Simulation summary

With PET-OMat-S (machine-learned potential), we obtain for orthorhombic Ag2In (#71) a volume of 20 Å³/atom.
Calculations on cubic MgTiAuLi (#216) with TM yield a volume of 16 Å³/atom.
Calculations on tetragonal BaRh2GaAs (#107) ((100)-plane biaxial strain: -1%) with SevenNet-0 (machine-learned potential) yield a volume of 21 Å³/atom.
With r2SCAN, we obtain for orthorhombic Ti2TaNbC4 (#25) a volume of 11 Å³/atom.
Calculations on rhombohedral Al5As2Sb3 (#166) ((11-20)-plane biaxial strain: -1%) with PBEsol yield a volume of 21 Å³/atom.
Calculations on monoclinic AgCNS (#8) with r2SCAN-L yield a volume of 23 Å³/atom. In the lab, AgCNS (C2/c) shows a volume of 18.00 Å³/atom (293 K, diffraction).
Calculations on KO2Cl (Cmcm) with PBEsol yield a volume of 18 Å³/atom. In experiments on it, the volume is 18.07 Å³/atom (293 K, diffraction).
Calculations on monoclinic VP2 (#12) (uniaxially strained by -1.6% along [001]) with PBEsol yield a volume of 13 Å³/atom.
Calculations on triclinic ZnTiO3 (#2) with MACE-MPA-0 (machine-learned potential) yield a volume of 15 Å³/atom.
Calculations on cubic CaMgSi (#216) with PBEsol yield a volume of 25 Å³/atom. In the lab, CaMgSi (Pnma) shows a volume of 22.68 Å³/atom (100 K, diffraction).
With r2SCAN+SOC, we obtain for L12 PtAu3 (Pm-3m) a volume of 17 Å³/atom.
With LDA, we obtain for trigonal In3Al3NP5 (#156) a volume of 21 Å³/atom.
With r2SCAN+D4, we obtain for hexagonal CsH (#194) a volume of 30 Å³/atom. When CsH (Fm-3m) is measured, the volume is 32.40 Å³/atom (diffraction).
Calculations on cubic Ir6Al2B (#225) with PBEsol yield a volume of 13 Å³/atom.
Calculations on rhombohedral MgCd4SeTe4 (#160) with PBEsol yield a volume of 33 Å³/atom.
With PBEsol, we obtain for tetragonal Ag2ZnPbS4 (#121) (P = 3 GPa) a volume of 22 Å³/atom.